Computed values

Crystal & Space group & System & Functional & Remark & Result & measured \\
\hline
ScPO4 & P2/c & - & vdW-DF & - & calculated E_gap 3.4 eV & ScPO4 (I41/amd): optical gap = 7.5 eV (powder, exciton peak in VUV luminescence excitation spectrum) \\
Sb4O2S2TeSe & Cm & -1% uniaxial strain along [010] & HSE06+D3(BJ) & - & calculated E_gap 1.2 eV & - \\
NbW2S4Te2 & Cm & - & rVV10 & - & average volume per atom 22 A^3/atom & - \\
beta-gallium(III) oxide & C2/m, monoclinic & uniaxial strain ε = -1.6% along [100] & DFT-r2SCAN & - & lattice thermal conductivity (κ_xx + κ_yy + κ_zz)/3 at 300 K 17.41 W/m-K; mean phonon thermal conductivity κ_ph at 300 K, excluding phonon-isotope scattering 17.59 W/m-K & unstrained Ga2O3 (β, C2/m): thermal conductivity = 21 W/(m K) \\
Sc3In2YN6 & Amm2 & - & DFT-r2SCAN & - & average volume per atom 12 A^3/atom & - \\
CoRhReSi & F-43m, cubic & in the MnRhCoSi lattice & DFT (LDA) & - & magnetization M 0.3 Bohr magnetons per atom & - \\
WMo2Hf3N6 & R32, rhombohedral & - & BEEF-vdW & doubtful: the cell and its end members may not have kept one structure & formation energy referenced to the P-6m2 phases of HfWN2 and HfMoN2 -7.058 meV/atom & - \\
γ-CuTi & - & ε_biax = -3% in the (110) plane & DFT-HSE06 & - & average volume per atom 14 A^3/atom & unstrained CuTi (P4/nmm): volume = 14.22 Å³/atom (diffraction) \\